| compound | symmetry | system | functional | result | experimental value |
|---|---|---|---|---|---|
| Ca5(BO3)3F | Cm, No. 8 | - | r²SCANh | enthalpy of formation -3.25 eV atom⁻¹ | - |
| cubic double perovskite barium magnesium tungstate | - | at the r2SCAN geometry | r²SCAN0 | computed minimum direct band gap 5.42 eV | - |
| defect chalcopyrite zinc indium telluride | - | - | HSE06 | enthalpy of formation -0.51 eV atom⁻¹ | - |
| GdCd4O(BO3)3 | Cm | - | r²SCAN+D4 | spin moment per Gd atom 6.84 Bohr magnetons | - |
| CeRhIn5 | P4/mmm, No. 123 | - | revPBE | V/N 24.6 Å3/atom | - |
| cerium mononitride (CeN) | Fm-3m, No. 225 | - | LAK | V/N 17.4 Å3/atom | volume 15.73 Å³/atom (diffraction) |
| 9R-barium ruthenate | - | - | revPBE | V/N 14.5 Å3/atom | volume 13.78 Å³/atom (diffraction) |
| chalcopyrite silver aluminium selenide | - | - | PBEsol | a-axis lattice constant 5.913 angstrom; c lattice constant 11.020 angstrom | a = 5.968 Å |
| orthorhombic ZnSb | Pbca | - | r²SCAN+rVV10 | B0 59 GPa | bulk modulus 54.75 GPa (single crystal, 300 K, Hill average of ultrasonic elastic constants) |
| L12 CoPt3 | - | - | HSE06 | elastic constant C33 307 GPa; elastic constant C44 117 GPa; elastic constant C66 117 GPa | C44 102 GPa (L12 ordered (Cu3Au type), single crystal, 300 K, inelastic neutron scattering) |
| Cs2HgSn3S8 | P212121 | - | HSE06 | computed minimum direct band gap 2.92 eV | band gap 2.72 eV (orthorhombic) |
| Cs2ZnGe3Se8 | P2_12_12_1, No. 19 | - | LAK | a-axis lattice constant 7.731 angstrom; unit-cell parameter b 12.991 angstrom; c lattice constant 18.102 angstrom | a = 7.576, b = 12.619, c = 17.654 Å (293 K, diffraction, on the paper's own axes) |